GeSi2N4 in Cc, -2.25% biaxial strain in the (001) plane by GFN1-xTB (tight binding) -> volume 10.6 Å³/atom
AgIr₃Ni₂ in P3m1, trigonal by PET-OMat-S (machine-learned potential) (remark: without LO-TO splitting) -> maximum zone-center phonon frequency (no LO-TO splitting) 265 1/cm
CaF2 in Pnma, -1% uniaxial strain along [010] by PET-OMat-S (machine-learned potential) -> volume 12.9 Å³/atom; vs observed: unstrained CaF2 (Fm-3m): volume 13.50 Å³/atom (100 K, diffraction)
LiSbO2 in P3m1, at 2 GPa by PBE+D3(BJ) -> mh* (harmonic average over directions) 0.315 m_e
In3GaO6 in R3, +2.4% uniaxial strain along [0001], other dimensions held by DFT (PBE) -> calculated minimum vertical band gap 1.138 eV
Li₂TiO₃ in C2/c, monoclinic, ε_biax = -2.4% in the (001) plane by DFT (PBE) -> total energy per atom referenced to zero strain 9.329 meV atom⁻¹, average in-plane normal stress (+ tensile, − compressive) -6.886 GPa
WMo₂VTe₈ in Pm, monoclinic by r²SCAN+D3(BJ) -> DOS within ~0.4 eV of EF 0.348 states/eV per atom
Al8Te2Se3S3 in P3m1 by PBE0 -> calculated minimum vertical band gap 2.693 eV
2H-YCuO₂ in P6₃/mmc, hexagonal, external pressure of 12 GPa by r²SCAN+rVV10 -> electron effective mass m* 0.76 m_e
LiYPCl in R3m, rhombohedral by PBE+D3(BJ) -> cell parameter a 3.945 Å, cell length c 18.89 Å, ρ 3.174 g/cm^3, mean nearest-neighbour (NN) spacing 2.643 Å, distance from lithium to the closest atom in its first coordination shell 2.516 Å, maximum distance from Li to its first-shell neighbors 2.516 Å
CoNiCu in P3m1, trigonal by DFT-LDA -> cell parameter a 2.435 Å, cell length c 6.026 Å, ρ 9.724 g/cm^3, mean nearest-neighbour (NN) spacing 2.407 Å, distance from nickel to the closest atom in its first coordination shell 2.393 Å, maximum distance from Ni to its first-shell neighbors 2.479 Å
GaAl3O6 in R3, -1% uniaxial strain along [0001] by WC -> calculated VBM–CBM gap 4.50 eV; vs observed: GaAl3O6 (alloy, R-3c): band gap 7.88 eV (film, XPS energy-loss onset)